{"formula": "W2S3Se", "sg": "P3m1", "case": "neutral W self-interstitial, (0001)-oriented, in-plane biaxial strain of +1%, supercell size 24 atoms", "xc": "LDA", "remark": "doubtful: the cells may differ in a second way, such as a distortion that only some of them made, so their differences needn't come from the stated change", "theoretical energy gap between occupied and unoccupied states [eV]": 0.000}
{"formula": "GeAlAsSe (110)", "sg": "P4/mmm", "case": "11.0 Å thick", "xc": "PBE", "theoretical bandgap [eV]": 0.0}
{"formula": "Y2ScInN4", "sg": "I4/mmm", "case": "neutral Y-site vacancy, 32-atom cell, μi = μi(pure element)", "xc": "LDA", "remark": "doubtful: it includes the strain energy of another functional's geometry", "E_form [eV]": 9.7}
{"formula": "Mn2CuSn (100)", "sg": "Ama2", "case": "8.6 Å thick", "xc": "LDA", "remark": "doubtful: it includes the strain energy of another functional's geometry", "surface energy per unit area [J/m²]": 1.5}
{"formula": "Mg2AsH", "sg": "P4/mmm", "case": "neutral H self-interstitial, 32-atom cell, μi = μi(pure element)", "xc": "r²SCAN", "remark": "doubtful: it includes the strain energy of another functional's geometry", "E_form [eV]": 1.6}
{"formula": "Ni2AlAs (010)", "sg": "Pmc21", "case": "5.6 Å thick", "xc": "PBE", "DOS near EF (about ±0.2 eV) [states/eV per atom]": 0.583}
{"formula": "In2SeS", "sg": "Cm", "case": "two-dimensional structure, 2 monolayers", "xc": "PBE+D3(BJ)", "remark": "doubtful", "ionisation energy [eV]": 5.9}
{"formula": "Mg2Zn2S3Se", "sg": "P3m1", "case": "Se-site Cl, 1 in every 4, with +1.6% equibiaxial strain parallel to (0001) in the ordered crystal's frame", "xc": "PBEsol", "unit-cell parameter a [Å]": 4.007, "unit-cell parameter c [Å]": 12.78, "⟨d⟩ from the doped site to its 4 NNs [Å]": 2.583, "lattice volume change on a per-atom basis [%]": 0.613}
{"formula": "Au2Cu (0001)", "sg": "P-3m1", "case": "19.8 Å thick", "xc": "PBEsol", "work function Φ [eV]": 5.0}
{"formula": "monoclinic HfO2 (010)", "case": "5.2 Å thick", "xc": "HSE06@PBE", "theoretical smallest direct gap [eV]": 3.434, "lab value": "bulk HfO2 (monoclinic, P21/c): smallest direct gap = 5.61 eV (powder, 300 K, diffuse reflectance)"}
{"formula": "ZrS2", "sg": "Pca21", "xc": "MACE-MPA-0+D3(BJ) (machine-learned potential)", "enthalpy of formation [eV/atom]": -1.6, "lab value": "ZrS2 (hexagonal, P-3m1): formation enthalpy = -577.4 kJ/mol (298 K)"}
{"formula": "YLuSiGeO7", "sg": "P1", "xc": "r²SCAN", "enthalpy of formation [eV/atom]": -3.2}
{"formula": "Sn2Si3C2Ge3", "sg": "Cm", "case": "Ga substituting for Sn (4-fold site), 1 in 6", "xc": "LDA", "DOS near EF (about ±0.4 eV) [states/eV per atom]": 0.169}
{"formula": "hexagonal La2O2S (11-20)", "case": "8.1 Å thick", "xc": "PBE+D3", "E_vac − E_CBM [eV]": 1.6}
{"formula": "SrCa5", "sg": "C2/m", "case": "La substituting for Sr, 1 in 6", "xc": "r²SCAN", "DOS near EF (about ±0.4 eV) [states/eV per atom]": 1.143}
{"formula": "Ti2GeO6", "sg": "C2", "xc": "MACE-MPA-0 (machine-learned potential)", "V/N [Å³/atom]": 18}